(NH3OH)2TiF6·2H2O (P21/c): calculated and measured properties

Volume. Measurements give 8.71 Å³/atom (diffraction). Calculations give 8.26 Å³/atom with r2SCAN+U+rVV10.